First-principles data

Calculations on Ir$_{3}$Rh (Pm$\bar{3}$m) with PET-OMAD-S (machine-learned potential) yield a bulk modulus of 367 GPa.
With DFT-r2SCAN, we obtain for CoRuAl$_{2}$ (P4/mmm) (superlattice period 1 + 1) a bulk modulus of 205 GPa.
Calculations on ordered Mg$_{0.5}$Hg$_{0.5}$S (P$\bar{4}$m2) (uniaxial [001] strain of -3%) with DFT-PBEsol yield a bulk modulus of 58 GPa.
Calculations on zinc-blende BAs with PET-OMAD-S (machine-learned potential) yield a bulk modulus of 134 GPa. As measured, it has a bulk modulus of 148 GPa (zinc blende).
Calculations on cadmium thiogallate (CdGa$_{2}$S$_{4}$) (at 3 gigapascals) with PET-OMAD-S (machine-learned potential) yield a bulk modulus of 52 GPa.
Calculations on AuSn$_{3}$ (Pm$\bar{3}$m) with DFT-PBEsol yield a bulk modulus of 71 GPa.
With PET-OMAD-S (machine-learned potential), we obtain for LuNi2 Laves phase (Fd-3m) a bulk modulus of 133 GPa.
With PET-OMAD-S (machine-learned potential), we obtain for ordered Al$_{0.5}$Ga$_{0.5}$N (R$\bar{3}$m) a bulk modulus of 253 GPa.
With DFT-PBEsol, we obtain for Ti2InGe (P63/mmc) a bulk modulus of 95 GPa.
Calculations on half-Heusler VCoSn (F$\bar{4}$3m) with DFT-PBEsol yield a bulk modulus of 166 GPa.
With DFT (LDA), we obtain for NaCl-type ScSe a bulk modulus of 99 GPa.
Calculations on Cs$_{2}$SnBr$_{2}$Cl$_{4}$ (I4/mmm) with DFT-PBEsol yield a bulk modulus of 11 GPa.
With DFT-PBEsol, we obtain for NbRu2Al (P4/mmm) a bulk modulus of 241 GPa.
Calculations on alpha-quartz BeF$_{2}$ with PET-OMAD-S (machine-learned potential) yield a bulk modulus of 19 GPa. Experiment gives BeF2 (amorphous) a bulk modulus of 19 GPa (adiabatic).
Calculations on CdZnTe2 (R3m) with DFT-PBEsol yield a bulk modulus of 45 GPa.
Calculations on Si with DFT-PBEsol yield a bulk modulus of 94 GPa. Experiment gives it a bulk modulus of 98 GPa (cubic diamond, 298 K).
Calculations on alpha-Sn (Fd$\bar{3}$m) with DFT-PBEsol yield a bulk modulus of 42 GPa. In the lab, Sn (Fd-3m) shows a bulk modulus of 42.6 GPa (α (diamond cubic)).
Calculations on ordered PbTe$_{0.5}$S$_{0.5}$ (P4/mmm) with DFT-PBEsol yield a bulk modulus of 52 GPa.
Calculations on WSiC$_{2}$ (R3m) with MACE-MPA-0 (machine-learned potential) yield a bulk modulus of 176 GPa.
Calculations on NiAs-type VP with PET-OMAD-S (machine-learned potential) yield a bulk modulus of 169 GPa.
Calculations on Hf1 N4 Nb2 W1 (P-6m2) with DFT-PBEsol yield a bulk modulus of 334 GPa.
Calculations on MoRuSi (F$\bar{4}$3m) with DFT (LDA) yield a bulk modulus of 238 GPa.
Calculations on PtGeO$_{2}$ (R$\bar{3}$m) with DFT-PBEsol yield a bulk modulus of 164 GPa.
Calculations on SiOs (Pm-3m) with DFT-PBEsol yield a bulk modulus of 312 GPa.
Calculations on Al$_{3}$NAs$_{2}$ (I$\bar{4}$m2) with PET-OMAD-S (machine-learned potential) yield a bulk modulus of 91 GPa.
Calculations on YGaN$_{2}$ (P$\bar{4}$m2) with LAK yield a bulk modulus of 134 GPa.
Calculations on InGaN2 (R-3m) with DFT-PBEsol yield a bulk modulus of 201 GPa.
With vdW-DF2, we obtain for fcc La (Fm$\bar{3}$m) a bulk modulus of 28 GPa. Measurements on La (Fm-3m) find a bulk modulus of 24.8 GPa (fcc).
With DFT (LDA), we obtain for Al$_{2}$PN (P$\bar{4}$m2) a bulk modulus of 130 GPa.
Calculations on cubic NbC with DFT-PBEsol yield a bulk modulus of 321 GPa. In experiments on NbC (Fm-3m), the bulk modulus is 296 GPa.
Calculations on fluorite-type PtSn$_{2}$ with DFT-PBEsol yield a bulk modulus of 108 GPa.
With PET-OMAD-S (machine-learned potential), we obtain for TaWMoP$_{3}$ (P$\bar{6}$) a bulk modulus of 218 GPa.